1. Ca2Pt3O8 (R-3m): r2SCAN+rVV10 formation energy -1.58 eV per atom
2. rock-salt scandium phosphide (Fm-3m): r2SCAN+rVV10 formation energy -1.71 eV per atom [experiment: formation enthalpy -343 kJ/mol (298 K, Knudsen effusion at 1767-2209 K)]